First-principles data

Task: estimate the PET-OMAD-S (machine-learned potential) result for Li3Zr2Ir3B (space group R3m) (remark: without LO-TO splitting).
Answer: highest Γ-point phonon frequency 660 cm⁻¹

Task: estimate the PET-OMAD-S (machine-learned potential) result for hcp Hf (space group P63/mmc) (+1% uniaxial strain along [11-20]).
Answer: volume 21.8 Å³/atom
As measured, unstrained Hf (P63/mmc) has a volume of 22.38 Å³/atom (diffraction).

Q: What does DFT-PBEsol give for layered LiMoO2 (space group R-3m)?
A: The volume is 8.8 Å³/atom.

Task: estimate the mBJ result for orthorhombic Pb2BiNbO6 (space group Amm2) (under biaxial strain of -2% in the (010) plane).
Answer: electron effective mass m* 0.88 m₀

Task: estimate the DFT-PBE result for fluorite CdF2 (space group Fm-3m).
Answer: arithmetic mean of the Voigt and Reuss shear moduli 27.07 GPa, Young's modulus (Voigt–Reuss–Hill average) 74.07 GPa, elastic tensor component C11 163.1 GPa, elastic tensor component C12 59.10 GPa and elastic tensor component C44 16.92 GPa
In experiments on it, the shear modulus is 33 GPa, the C11 is 182.7 GPa (fluorite, single crystal, 300 K, ultrasonic), the C12 is 67 GPa (cubic) and the C44 is 21.8 GPa.

Task: estimate the DFT-PBE result for hexagonal GaP (+0.5% uniaxial deformation along [11-20]).
Answer: elastic strain energy 0.218 meV per atom and stress along the uniaxial loading direction (positive for tension) 0.657 GPa

Q: What does DFT-PBE give for monoclinic Pt4Pd (space group C2/m) (under biaxial strain of +1% in the (001) plane)?
A: The N(E) within ~0.2 eV of EF is 1.810 states/eV per atom, the elastic strain energy is 2.291 meV per atom and the average in-plane normal stress (+ tensile, − compressive) is 2.368 GPa.

Task: estimate the DFT-PBE result for hexagonal HfMn2 (space group P6_3/mmc) (remark: doubtful: it includes the strain energy of another functional's geometry).
Answer: E_f -0.20 eV atom⁻¹
In the lab, it shows a formation enthalpy of -60.9 kJ/mol (powder, high-temperature direct synthesis calorimetry).

Task: estimate the vdW-DF result for HfSSe (space group P3m1) (+1.5% biaxial strain in the (0001) plane, other dimensions held).
Answer: lowest zone-centre optic mode frequency (negative when imaginary) 89.19 cm⁻¹

Q: What does DFT-PBEsol give for rhombohedral CdHgZn3S5 (space group R3m) (under biaxial strain of -1.5% in the (11-20) plane)?
A: The volume is 21.2 Å³/atom.

Task: estimate the MACE-MPA-0 (machine-learned potential) result for cubic CdZnIn4O8 (space group F-43m).
Answer: arithmetic mean of the Voigt and Reuss shear moduli 49.41 GPa, Young's modulus (Voigt–Reuss–Hill average) 131.6 GPa, elastic tensor component C11 178.0 GPa, elastic tensor component C12 106.7 GPa, elastic tensor component C44 61.45 GPa and Poisson's ratio (Voigt–Reuss–Hill average) 0.332

Task: estimate the DFT-PBEsol result for Cu3Au-type Pd3Sn.
Answer: speed of sound (longitudinal, polycrystalline) 4.757 km/s, shear sound speed (polycrystalline) 2.388 km/s and θD from elastic constants 318.3 K

Task: estimate the PBE0@PBE result for trigonal LiCaAlF6 (space group P312).
Answer: theoretical VBM–CBM gap 10.65 eV
In the lab, LiCaAlF6 (P-31c) shows an optical gap of 11.07 eV (VUV absorption edge at 112 nm).

Task: estimate the MACE-MPA-0 (machine-learned potential) result for rhombohedral SnNb2O6 (space group R3).
Answer: lowest zone-centre optic mode frequency (negative when imaginary) -60.59 cm⁻¹

Q: What does DFT-PBEsol give for Ta3CN2 (space group Amm2) (+1.5% biaxial strain in the (010) plane)?
A: The elastic strain energy is 9.705 meV per atom and the average in-plane normal stress (+ tensile, − compressive) is 8.912 GPa.

Q: What does PET-MAD-S 1.6 (machine-learned potential) give for TaNb3WC5 (space group R3m)?
A: The lowest zone-centre optic mode frequency (negative when imaginary) is 63.91 cm⁻¹.